crystal  space group  system  functional  remark  V/N [A^3/atom]  experiment
MnCoNi10  C2/m  -  MEAM (force field)  -  11  -
monoclinic sodium aluminum sulfide NaAlS₂  C2/c  -  PET-OMat-S (machine-learned potential)  -  23  -
tetragonal sodium iron selenide NaFeSe₂  I4̄m2  -  MACE-MPA-0 (machine-learned potential)  not the ground state  23  -
hexagonal magnesium cadmium zinc telluride MgCdZnTe₃  P6₃mc  -  r2SCAN+rVV10  -  32  -
cubic Ca-Pt compound Ca₄Pt  Pm3̄m  -  MACE-MPA-0 (machine-learned potential)  -  37  -
tetragonal Ir-Pt-Ni compound Ir₂PtNi  I4̄m2  +0.75% biaxial strain in the (001) plane  HSE  -  14  -
trigonal CaSrNI  P3̄m1  -1% biaxial strain in the (0001) plane  GGA-PBEsol  -  24  -
tetragonal ordered Mg₀.₅Zn₀.₅SiSb₂  I4̄  -  PET-MAD-S 1.6 (machine-learned potential)  -  29  -
SrV2O6  C2/m  at 4 GPa  PET-MAD-S 1.6 (machine-learned potential)  -  12  SrV2O6 (Pnma) at ambient pressure: volume = 12.49 Å³/atom (diffraction)
trigonal Al₃BN₃P  P3m1  -  PBEsol+D3  -  11  -
rhombohedral strontium rhenium fluoride SrReF₆  R3̄  -  SevenNet-0+D3(BJ) (machine-learned potential)  doubtful: it relaxed to a cell whose proportions differ from the given one's by over 8%  17  -
trigonal Ag-Cu-Al compound AgCu₄Al₃  P3m1  -  GGA-PBEsol  -  14  -
tetragonal HgAg₂GeTe₄  I4̄2m  +0.5% biaxial strain in the (100) plane  optPBE-vdW  -  34  -
thortveitite-type Sc₂Ge₂O₇  -  -  HSE  -  12  -
tetragonal In₃NaP₂Te₂  P4̄m2  -  PBEsol+D3(BJ)  -  30  -
NbPt  P4/mmm  -  r²SCAN  -  16  -